First-principles data

[PBE] MnCo4B2Si (space group I4/mcm): average volume per atom = 9.7 Å³/atom
[PBEsol] Ti4CN3 (space group Cmmm): average volume per atom = 9.5 Å³/atom
[PET-OMat-S (machine-learned potential)] V2CO (space group R-3m), 1.5 GPa: average volume per atom = 9.9 Å³/atom
[RPBE] Ti4Co7Ge6 (space group Im-3m): average volume per atom = 13.5 Å³/atom
[PBE] InScN2 (space group P3m1), at 6 GPa: average volume per atom = 14.6 Å³/atom
[r2SCAN] cubic AlN (space group F-43m): average volume per atom = 10.4 Å³/atom [experiment: AlN (P63mc): volume 10.43 Å³/atom (diffraction)]
[SevenNet-l3i5 (machine-learned potential)] KScTi2O6 (space group Amm2): average volume per atom = 12.4 Å³/atom
[PET-OMat-S (machine-learned potential)] Co2Ag (space group P-3m1): average volume per atom = 13.3 Å³/atom
[MACE-MPA-0 (machine-learned potential)] Mn3Co6Ga2Ge (space group P-3m1), -3% uniaxial strain along [11-20]: average volume per atom = 11.7 Å³/atom
[r2SCAN] ZrTaCN (space group P4/mmm): average volume per atom = 11.7 Å³/atom
[PBE] Sc2AlAs3 (space group P-6m2): average volume per atom = 20.4 Å³/atom
[r2SCAN] HfZrSiGe (space group Pm): average volume per atom = 17.8 Å³/atom